Computed values

Compound	Symmetry	Case	measured	Method	Remark	Result
Ag2MgSiTe4	I-42m	-	-	r²SCAN+rVV10	-	heat of formation -0.29 eV per atom
C15 LuCo2	-	-	-	r²SCAN, from the Fermi surface	-	average plasma frequency 3.47 eV
BaSr8CaSi4Se8	P21/m	-	-	r2SCAN	-	heat of formation -1.81 eV per atom
Ac3GeTe2	I4/mmm	-	-	r²SCAN+rVV10	-	modulus of rigidity 28 GPa; E 72 GPa
V6C5	P3112	-	volume = 9.79 Å³/atom (diffraction)	r2SCAN	-	V/N 9.7 A^3/atom
YHf2O5Cl	P21/c	-	-	r²SCAN+rVV10	-	magnetic moment per atom 0.00 μB/atom
CuGaSi2O6	C2/c	-	-	HSE06	-	magnetic moment per atom 0.00 μB/atom
NiPtP6	C2/m	-	-	r2SCAN	-	maximum magnetic moment on an individual atom 0.31 μB; saturation magnetic polarisation Js 0.00 T; abs(P(EF)) 0.00 %; FM stabilisation energy against the most favourable competing order -5 meV per magnetic atom
KSn2I4Br	I4/mcm	-	-	DD-RSH-CAM with spin-orbit coupling	-	calculated difference between the lowest direct and fundamental band gaps (E_dir − Eg) in DD-RSH-CAM 0.04 eV
beta1-Cu3Al	Fm-3m	(110) face	-	the study of adsorption in HSE06+D4 (starting from r²SCAN's structures)	-	adsorption energy E_ads of COOH calculated using HSE06 with the D4 dispersion correction -1.10 eV; E_ads(COOH) − E_ads(HCOO) (HSE06+D4) 0.92 eV; adsorption energy E_ads of HCOO calculated using HSE06 with the D4 dispersion correction -2.03 eV
Ru4Ge3	I-43d	(310) face	-	r2SCAN	perhaps lowered by a distortion	surface energy 0.86 J/m²
CsScSeS	R3m	(11-20) face	-	r²SCAN+rVV10	-	surface energy 0.54 J/m²
Fe2Ga3	P-3m1	(0001) surface	-	r2SCAN	-	surface energy 1.53 J/m²
indium bismuthide (InBi)	P4/nmm	-	-	r²SCAN+rVV10	-	modulus of rigidity 17 GPa; E 45 GPa
Mg3Si4O10(O2)	Cc	-	-	r²SCAN+rVV10	-	heat of formation -2.83 eV per atom
Pt4AgAu	P3m1	-	-	r2SCAN	-	ρ 18.92 g/cm³; energy above the convex hull of competing phases 28 meV atom⁻¹; cohesion energy 4.84 eV per atom; DOS(EF) 1.03 per eV per atom
Sc5Nb6N12	R-3m	(0001) face	-	r2SCAN	-	surface energy 1.13 J/m²
zinc silicon nitride (ZnSiN2)	Pca21	-	-	r2SCAN	-	V/N 10.2 A^3/atom
Sc2Zr5GeSe14	P-1	-	-	r2SCAN	-	E 54 GPa
NaTi2TaN4	P63/mmc	treated as non-magnetic	-	r2SCAN	-	modulus of rigidity 93.4 GPa; E 242 GPa
ZnSc3InGa4TiO15	C2/m	(100) face	-	r2SCAN	-	Ead for H2O adsorption -0.76 eV
Ir4Si3As2Te3	P-1	-	-	r2SCAN	-	r2SCAN electronic dielectric constant 17.28
CsLaTe2	Cmcm	-	-	r²SCAN+rVV10	-	area-weighted mean surface energy from the Wulff construction 0.35 J/m²; dominant facet family's share of the equilibrium crystal shape (ECS) area 31 %; flatness of the equilibrium crystal shape 1.53; degree of elongation of the equilibrium particle shape 1.3; ECS sphericity 0.83; energy of formation of a 5 nm nanocrystal -1.592 eV per atom
rutile HfO2	P42/mnm	(110) surface	-	r2SCAN	-	surface energy 1.26 J/m²